Calculated properties

With PBE+D3(BJ), we obtain for ReSTe in P-6m2 a lowest optical phonon at the zone centre (negative if imaginary) of 29.54 cm⁻¹. Calculations on Mg2STe in P3m1 (+2% biaxial strain in the (11-20) plane) with PBE+D3(BJ) (remark: without LO-TO splitting) yield a highest zone-center phonon frequency of 342 cm-1. Calculations on MnZnCl4 in Cmmm with PBE yield a formation energy of -1.1 eV/atom. Calculations on thortveitite-type In2Ge2O7 in C2/m (+1% uniaxial strain along [001], other dimensions held) with PET-OMat-S (machine-learned potential) yield an energy relative to the unstrained cell of 0.817 meV/atom and a uniaxial stress, positive in tension of 1.920 GPa. Calculations on Y2Fe3Co4C3 in P6/mmm with PBE yield a largest spin moment on one atom of 1.650 μB. With PBE, we obtain for PbSrSn2O6 in P4/mmm (remark: doubtful) a hole mass (harmonic mean over directions) of 1.393 m_e. When Mn2B (I4/mcm) is measured, the volume is 9.29 Å³/atom (diffraction). Calculations on dimanganese boride in I4/mcm with SevenNet-l3i5 (machine-learned potential) yield a volume of 9 Å³/atom. Calculations on ZnSn5O6 in Pm (at 2.5 GPa) with PBE+D3(BJ) yield a density of states within about 0.4 eV of the Fermi level of 0.082 states/eV per atom. With PET-OMat-S (machine-learned potential), we obtain for Ni3Au3Sn2 in Pm (remark: without LO-TO splitting) a highest zone-center phonon frequency of 203 cm-1. With PBE, we obtain for Ba2TiSnO6 in P4/mmm (remark: doubtful) a hole mass (harmonic mean over directions) of 1.218 m_e. With LDA, we obtain for a sheet of CrCl3 a calculated band gap of 1.5 eV. Calculations on Ge3Si2 in R3m (+3% biaxial strain in the (100) plane) with PBEsol yield a lattice constant c of 49.76 Å, a density of 4.005 g/cm³, a mean distance to the nearest neighbour of 2.425 Å, a shortest distance from Si to its first shell of neighbours of 2.395 Å, a longest distance from Si to its first shell of neighbours of 2.468 Å and a strain normal to the (100) plane of -1.466 %. Calculations on GaB5P3As3 in P3m1 (+0.5% uniaxial strain along [0001]) with PBEsol yield a lattice constant a of 3.345 Å, a lattice constant c of 17.08 Å, a density of 4.429 g/cm³, a mean distance to the nearest neighbour of 2.039 Å, a shortest distance from Ga to its first shell of neighbours of 2.303 Å and a longest distance from Ga to its first shell of neighbours of 2.416 Å. With PBE, we obtain for Ruddlesden-Popper distrontium titanate (at 4 GPa) an elastic constant C33 of 259.1 GPa, an elastic constant C44 of 68.50 GPa, a Poisson's ratio (Hill average) of 0.267, a longitudinal speed of sound in a polycrystal of 7.059 km/s, a transverse speed of sound in a polycrystal of 3.980 km/s and an elastic Debye temperature of 553.0 K. With r2SCAN, we obtain for HfSiC2 in P63mc (remark: without LO-TO splitting) a highest zone-center phonon frequency of 857 cm-1. Calculations on GeSiO4 in Cc with rigid-ion Morse (force field) (remark: doubtful: it relaxed to a cell whose proportions differ from the given one's by over 8%) yield a volume of 21 Å³/atom.